Computed values

Compound	Space group	Case	experimental value	Method	Remark	Result
chalcopyrite CdGeP2	I-42d	-0.5% biaxial strain in the (001) plane	unstrained CdGeP2 (I-42d): volume = 22.15 Å³/atom (diffraction)	r2SCAN meta-GGA	-	atomic volume 22 Å³ per atom
tetragonal AgTi$_{2}$As$_{3}$	P$\bar{4}$m2	-	-	PET-OMat-S (machine-learned potential)	-	lowest zone-center optical phonon frequency (negative if imaginary) 58.32 cm⁻¹
cubic Ag$_{7}$Sn	Fm$\bar{3}$m	-	-	r2SCAN meta-GGA	-	lowest zone-center optical phonon frequency (negative if imaginary) 63.60 cm⁻¹
cubic Sc$_{2}$IrAg	Fm$\bar{3}$m	-	-	HSE06 hybrid DFT	-	density of electronic states g(E) within roughly 0.2 eV on either side of the Fermi level 0.397 states/eV per atom; Fermi-surface average of v$_{F}$ 6.438 10⁵ m/s
Mg2GeS4	I-42m	-	-	r2SCAN+rVV10	-	CBM effective mass 0.76 m_e
tetragonal CsLiSe	P4/nmm	-	-	DFT (PBEsol)	-	compression modulus 21 GPa
cubic ZnRh$_{2}$In	Fm$\bar{3}$m	-	-	vdW-DF-cx	without LO-TO splitting	highest Γ-point phonon frequency 214 cm⁻¹
monoclinic HfTiSe$_{2}$Te$_{2}$	P2/m	ε_[010] = -1%, uniaxial	-	HSE06+D3(BJ)	-	calculated energy band gap 0.0 eV
cubic MgPdAgIn	F$\bar{4}$3m	-	-	SCAN	-	calculated energy band gap 0.0 eV
ZnCd5Te6	P31m	-	-	r2SCAN meta-GGA	doubtful	mean clamped-ion dielectric constant 7.395; static refractive index n(0) averaged over directions 2.719
rhombohedral Ga$_{2}$Y$_{3}$N$_{5}$	R3m	-	-	r2SCAN meta-GGA	-	static dielectric constant κ 14
monoclinic KSnFI$_{2}$	P2$_{1}$/m	(001) in-plane biaxial strain of +1.5%	-	r2SCAN+D3(BJ)	-	atomic volume 32 Å³ per atom
orthorhombic RbNbSe$_{3}$	Cmc2$_{1}$	-	-	DFT (PBEsol)	-	density 5.024 g/cc; mean nearest-neighbour distance 2.673 Å; unit cell dimension a 7.341 Å; b-axis lattice constant 12.43 Å; unit-cell edge length c 6.019 Å; first-shell ⟨d⟩ at the Se site 2.561 Å
rhombohedral Ti$_{2}$CrN	R$\bar{3}$m	at the lattice parameters of Zr$_{2}$CrN	-	r2SCAN meta-GGA	-	lowest zone-center optical phonon frequency (negative if imaginary) 56.92 cm⁻¹
tetragonal manganese selenide (MnSe)	I$\bar{4}$m2	-	-	r2SCAN+SOC	-	net magnetic moment μ 0.0 μ_B/atom
orthorhombic SrPtO$_{3}$	Imma	-	-	PET-OMat-S (machine-learned potential)	without LO-TO splitting	highest Γ-point phonon frequency 581 cm⁻¹
tetragonal CaCdO$_{2}$	P4/mmm	-	-	HSE06 hybrid DFT	-	lowest zone-center optical phonon frequency (negative if imaginary) 137.2 cm⁻¹
orthorhombic calcium peroxide (CaO$_{2}$)	Immm	at 2.5 GPa	-	HSEsol	-	calculated direct gap E$_{g}$,dir 4.492 eV
hexagonal PtTe	P6$_{3}$/mmc	-	-	DFT (PBEsol)	-	density of electronic states g(E) within roughly 0.2 eV on either side of the Fermi level 0.563 states/eV per atom; Fermi-surface average of v$_{F}$ 6.526 10⁵ m/s
monoclinic niobium oxide diiodide (NbOI$_{2}$)	C2	-	-	DFT-LDA	doubtful	formation energy from the elements -1.6 eV per atom
monoclinic La$_{4}$Se$_{5}$S	Pm	-	-	PET-MAD-S 1.6 (machine-learned potential)	-	formation energy from the elements -2.3 eV per atom
orthorhombic Pd$_{5}$Ag$_{3}$	Cmmm	ε_[010] = +1.6%, uniaxial	-	EAM (force field)	-	lowest zone-center optical phonon frequency (negative if imaginary) 80.29 cm⁻¹
tetragonal GaB$_{2}$N$_{2}$P	I$\bar{4}$m2	-	-	PET-OMat-S (machine-learned potential)	-	compression modulus 192 GPa
InAl2P2Bi	Cm	-	-	DFT (PBEsol)	-	CBM effective mass 0.07 m_e
trigonal MgZn$_{2}$S$_{2}$Se	P3m1	at the lattice parameters of CdZn$_{2}$S$_{2}$Se	-	evGW0@r2SCAN	-	calculated energy band gap 3.2 eV
CsRbSiH6	F-43m	-	-	r2SCAN meta-GGA	-	formation energy from the elements -0.3 eV per atom
trigonal GaAl$_{2}$P$_{3}$	P31m	-	-	DD-r2SCANH	-	calculated direct gap E$_{g}$,dir 2.984 eV
β-molybdenum digermanide	-	strained +4.5% in shear between [001] and [100]	-	WC	-	lowest zone-center optical phonon frequency (negative if imaginary) 180.4 cm⁻¹
rhombohedral BaSnS$_{3}$	R$\bar{3}$c	-	-	PET-OMat-S (machine-learned potential)	-	formation energy from the elements -1.0 eV per atom
rhombohedral ZnIn$_{2}$SnO$_{6}$	R3	-	-	v2-sregTM	-	harmonic average of the effective mass of holes over crystal directions 1.971 m_e
hexagonal Sc$_{2}$AlN	P6$_{3}$/mmc	-	-	DFT (PBEsol)	-	bulk resistivity at room temperature 27 μΩ cm
tetragonal Ca$_{4}$SbTe$_{2}$Cl	I4/mmm	-	-	r2SCAN meta-GGA	-	harmonic average of the effective mass of holes over crystal directions 0.605 m_e